Simulation summary

* TaCrSrBaO6 [F-43m, no. 216], at 6 gigapascals: AM05 (remark: not the ground state) magnetization M 0.30 μ_B/atom
* CuSO4 [I-4, no. 82], in the unit cell of AgSO4: r2SCAN meta-GGA magnetization M 0.17 μ_B/atom
* MnCuAs [P4/nmm, no. 129]: DFT (PBEsol) (remark: not the ground state) magnetization M 0.93 μ_B/atom
* Co7Ir [Fm-3m, no. 225], in the unit cell of IrRh7: optB86b-vdW magnetization M 1.68 μ_B/atom
* VMg4O5 [I4/m, no. 87]: LDA (VWN) (remark: not the ground state) magnetization M 0.30 μ_B/atom
* kesterite SnNiCu2S4: r2SCAN meta-GGA magnetization M 0.24 μ_B/atom
* GaMnIr2 [P4/mmm, no. 123], in the unit cell of Ir2ZnGa: DFT (PBEsol) magnetization M 1.04 μ_B/atom
* FeGe2 [I4/mcm, no. 140]: LAK magnetization M 0.63 μ_B/atom
* InMnAgTe3 [P1, no. 1]: DFT-LDA magnetization M 0.00 μ_B/atom
* Co2B [I4/mcm, no. 140]: HSE06 hybrid DFT magnetization M 0.97 μ_B/atom; vs measured: saturation moment per atom = 0.507 μB (Al2Cu type, bulk magnetic measurements)
* CrIr3 [Pm-3m], +2% uniaxial strain along [111]: DFT (PBEsol) magnetization M 0.30 μ_B/atom
* VS2 [R3m, no. 160], -1.2% uniaxial deformation along [1-100]: r2SCAN+rVV10 magnetization M 0.33 μ_B/atom
* PdNiCo4Y6 [I4/mmm, no. 139]: HISS magnetization M 0.21 μ_B/atom
* GaAg2Ce [Fm-3m, no. 225]: r2SCAN meta-GGA magnetization M 0.26 μ_B/atom
* L12 Pt3Cr, +1.5% (001) biaxial strain, out-of-plane dimension fixed: BEEF-vdW magnetization M 0.72 μ_B/atom; vs measured: unstrained Cr0.25Pt0.75 (Pm-3m): saturation moment per atom = 0.63 μB (spontaneous magnetization)
* Ti2Ta3CN4 [P-6m2, no. 187]: DFT-LDA magnetization M 0.00 μ_B/atom
* VCo3Al2 [P4/mmm]: r2SCAN meta-GGA magnetization M 0.38 μ_B/atom
* MnMo2S2Se4 [P3m1, no. 156]: HSE06 hybrid DFT (remark: not the ground state) magnetization M 0.33 μ_B/atom
* Co2FeSi [Fm-3m], -3.6% uniaxial strain along [001], other dimensions held: r2SCAN meta-GGA magnetization M 1.48 μ_B/atom; vs measured: unstrained Co2FeSi (Fm-3m): saturation moment per atom = 1.49 μB (bulk)
* MoV2TiO6 [R3, no. 146], -2.4% isotropic strain within the (11-20) plane: DFT (PBEsol) magnetization M 0.20 μ_B/atom
* RuLiF6 [P312, no. 149], +2.4% (0001) biaxial strain, out-of-plane dimension fixed: DFT (PBEsol) magnetization M 0.38 μ_B/atom
* FeSi-type MnSi, +1.5% isotropic strain within the (001) plane: r2SCAN meta-GGA magnetization M 1.02 μ_B/atom; vs measured: unstrained MnSi (B20, P213): saturation moment per atom = 0.2 μB (spontaneous moment per Mn; helimagnetic in zero field)
* MgMnC2O6 [R-3]: SOGGA11 magnetization M 0.50 μ_B/atom
* D019 MoCo3 [P63/mmc]: DFT-LDA magnetization M 0.00 μ_B/atom